With DFT (PBE), we obtain for Ba2LiO6Os (space group Fm-3m) a net moment of 0.05 μB/atom.
Calculations on InN3ScY (space group P3m1) with DFT (PBE) (remark: doubtful) yield a hole mass (harmonic mean over directions) of 0.423 m_e.
With DFT-LDA, we obtain for Al7Cu4Ni (space group Pmmm) a density of states within about 0.4 eV of the Fermi level of 0.322 states/eV per atom.
With DFT (PBE), we obtain for 4H-CSi ((0001) plane strained biaxially by +2.4%) (remark: without LO-TO splitting) a top optical phonon of 874 cm-1. Measurements on unstrained CSi (3-layer polytype, F-43m) find a highest zone-centre phonon of 795 cm⁻¹ (Raman).
Calculations on GaInMnO4 (space group R3m) with SevenNet-l3i5 (machine-learned potential) (remark: not the ground state; without LO-TO splitting) yield a top optical phonon of 573 cm-1.
With PET-OMAD-S (machine-learned potential), we obtain for NbP (space group P-6m2) a bulk modulus of 176 GPa. Measurements on NbP (I41md) find a bulk modulus of 207 GPa (synchrotron XRD in a diamond anvil cell).
Calculations on wurtzite CdS with DFT (PBE) (remark: doubtful) yield a mean electronic relative permittivity of 6.168. Experiment gives it an electronic permittivity of 5.24.
Calculations on ordered Sn0.3Ge0.4Si0.3 (space group Cm) ((100) plane strained biaxially by +0.8%) with PET-MAD-S 1.6 (machine-learned potential) yield a volume of 25.8 Å³/atom.
Calculations on ordered MoS0.5Te1.5 (space group P-3m1) ((0001) plane strained biaxially by -0.75%) with rev-vdW-DF2 yield a volume of 23.0 Å³/atom.
Calculations on GeSi5 (space group C2/m) (+1.2% biaxial strain in the (100) plane) with HSE06@PBE yield a calculated smallest direct gap of 0.967 eV.
Calculations on BrH phase III with LDA+SOC yield a calculated smallest direct gap of 4.159 eV.
Calculations on delafossite AlCuO2 (space group R-3m) ((0001) plane strained biaxially by -2.4%) with DFT (PBE) yield a lowest optical phonon at the zone centre (negative if imaginary) of 146.5 cm⁻¹, a mean electronic relative permittivity of 5.675, a long-wavelength refractive index (mean over directions) of 2.382 and a birefringence (extraordinary less ordinary index) of -0.325. In the lab, unstrained AlCuO2 (R-3m) shows an electronic permittivity of 5.1 (single crystal, in the basal plane, fit to refractive-index dispersion from interference fringes).
With SevenNet-0 (machine-learned potential), we obtain for AlH3 (space group Pnnm) (-1% strain applied along the [100] axis) a volume of 9.8 Å³/atom. In the lab, unstrained AlH3 (Pnnm) shows a volume of 9.52 Å³/atom (293 K, diffraction).
With r2SCAN+D4, we obtain for AlLaO3 (space group Imma) ((001) plane strained biaxially by +3.6%, remaining dimensions unchanged) a calculated band gap of 4.26 eV. As measured, unstrained AlLaO3 (R-3c) has a band gap of 5.6 eV (single crystal, optical measurement).
With SevenNet-0 (machine-learned potential), we obtain for ordered Ba0.5Ca0.5RuO3 (space group Amm2) a volume of 12.9 Å³/atom.
With AM05, we obtain for LiPtSi (space group F-43m) ((001) plane strained biaxially by +2%) a density of states within about 0.2 eV of the Fermi level of 0.440 states/eV per atom, a mean Fermi velocity of 8.246 10⁵ m/s, an energy relative to the unstrained cell of 3.775 meV/atom and a mean in-plane stress, positive in tension of 2.030 GPa.
Calculations on ordered Mg0.5Zn0.5O (space group Pmmn) ((010) plane strained biaxially by +2%) with DFT (PBEsol) yield a static permittivity of 20.1.
With rev-vdW-DF2, we obtain for AsHgI2N (space group Amm2) a hole mass (harmonic mean over directions) of 0.761 m_e.
With DFT (PBE), we obtain for YNiAl3 (space group Pnma) a largest spin moment on one atom of 0.000 μB.
With DFT (PBEsol), we obtain for Br6CrRb3 (space group I4/mmm) a net moment of 0.30 μB/atom.
With DFT (PBEsol), we obtain for Cu2ZnZr3 (space group Fd-3m) (pressurized to 6 GPa) a volume of 16.1 Å³/atom.
With DFT-LDA, we obtain for A15 GaMo3 a density of states within about 0.2 eV of the Fermi level of 0.432 states/eV per atom.
Calculations on AsBrZn2 (space group P3m1) with PET-MAD-S 1.6 (machine-learned potential) yield a bulk modulus of 30 GPa.
Calculations on ordered GaSe0.75S0.25 (space group R3m) with PET-OMat-S+D3(BJ) (machine-learned potential) yield a bulk modulus of 32 GPa.